First-principles data

Formula & Symmetry & System & Functional & Remark & Calculated bandgap energy [eV] & experiment \\
\hline
ordered LiTe0.5S1.5(010) surface & P21/c & 5.7 Å film & DFT-r2SCAN & - & 1.53 & bulk LiTe0.5S1.5 (P21/c): optical gap = 1.95 eV (at an unstated temperature, from the optical absorption spectrum) \\
GaGe2Bi & - & (110) slab, about 8 Å thick & MS-B86bl & - & 0.00 & - \\
YMnC2(11-20) surface & P63/mmc & 5.0 Å film & HISS & - & 0.00 & - \\
CuMnGaS3 & P1 & - & evGW0@r2SCAN & - & 1.50 & - \\
MnSbSe2Br(001) surface & Pnma & 12.7 Å film & r2SCAN+rVV10 & not the ground state & 0.65 & - \\
ordered In0.8Ga0.2Te(100) surface & Immm & 8.6 Å film & HISS & - & 0.00 & - \\
GaScO3 & R3c & - & DFT-HSE06 & - & 5.66 & - \\
Ta7Cr6(10-11) surface & R-3m & 4.2 Å film & DFT-HSE06 & - & 0.00 & - \\
EuRu2As2 & - & (101) slab, about 8 Å thick, with Sb for the outermost As & DFT-HSE06 & - & 0.00 & - \\
Ca3Sn(10-10) surface & P63/mmc & 12.3 Å film & DFT-r2SCAN & - & 0.00 & - \\
Pb6Se5Te & P-3m1 & - & HSEsol & - & 0.78 & - \\
BiSO3F(001) surface & P21/m & 12.9 Å film & DFT-HSE06 & - & 3.97 & - \\